{"compound": "Ba(N3)Cl", "space_group": "P21/m", "method": "derived from G0W0 with the Bethe-Salpeter equation (from r2SCAN)", "theoretical mismatch between the optical gap and 3.9 eV [eV]": 0.66}
{"compound": "Sr2FeO4", "space_group": "I4/mmm", "system": "transition: Curie", "method": "r2SCAN linear response, Monte Carlo", "Curie temperature by linear response [K]": 452}
{"compound": "Ru9Sn4Ti6", "space_group": "I-4", "method": "r²SCAN", "net magnetic moment [μB per atom]": 0.00}
{"compound": "AsISe", "space_group": "P3m1", "method": "r2SCAN+rVV10", "density [g/cm³]": 5.43, "energy above competing phases [meV/atom]": 38, "cohesive energy [eV/atom]": 2.55}
{"compound": "PPdRbS4", "space_group": "I4/mcm", "method": "PBE", "net magnetic moment [μB per atom]": 0.00}
{"compound": "BaO3Ti", "space_group": "Amm2", "method": "r2SCAN+rVV10", "theoretical band gap [eV]": 2.56, "experimental value": "BaO3Ti (P4mm): band gap = 3.1 eV (powder, diffuse reflectance)"}
{"compound": "H9MgRe", "space_group": "R3", "method": "r2SCAN+rVV10, harmonic", "lowest optical phonon at Γ (negative if imaginary) by r2SCAN [cm⁻¹]": 153, "highest phonon at Γ without the LO shift by r2SCAN [cm⁻¹]": 2140, "lowest phonon among the waves that double the cell (negative if imaginary) by r2SCAN [cm⁻¹]": 20, "most imaginary phonon (negative, or 0 if there is none) by r2SCAN [cm⁻¹]": 0, "top of the phonon spectrum by r2SCAN [cm⁻¹]": 2141, "mean phonon frequency by r2SCAN [cm⁻¹]": 989}
{"compound": "PbSO4", "space_group": "I41/a", "method": "r2SCAN+rVV10", "density [g/cm³]": 6.45, "energy above competing phases [meV/atom]": 32, "cohesive energy [eV/atom]": 4.54, "experimental value": "PbSO4 (Pnma): cohesive energy = 2390.4 kJ/mol, or 4.1291 eV per atom (standard enthalpy of atomisation at 298 K); PbSO4 (anglesite, Pnma): density = 6.2 g/cm³ (given as specific gravity)"}